First-principles data

PBEsol predicts that Hf₃RhCoCuAl₃ (P6̄, no. 174) has a volume of 15.8 Å³ per atom.

PBEsol gives BaSr2Fe2O6 (I4/mmm) (remark: not the ground state) a volume of 13.8 Å³ per atom.

r²SCAN gives TiNbMnRu (F4̄3m, no. 216) a volume of 14.4 Å³ per atom.

PBEsol gives Al4AsSb3 (P3m1) a volume of 27.5 Å³ per atom.

r²SCAN gives Ga3AlN2P2 (R3m) a volume of 15.6 Å³ per atom.

PET-OMat-S (machine-learned potential) predicts that In4P3Sb (R3m) has a volume of 28.8 Å³ per atom.

In experiments on AlAs (F-43m), the volume is 22.67 Å³/atom (diffraction). GFN1-xTB (tight binding) gives WZ AlAs a volume of 21.7 Å³ per atom.

SevenNet-l3i5 (machine-learned potential) gives Sc₃Se (Cmcm, no. 63) a volume of 21.8 Å³ per atom.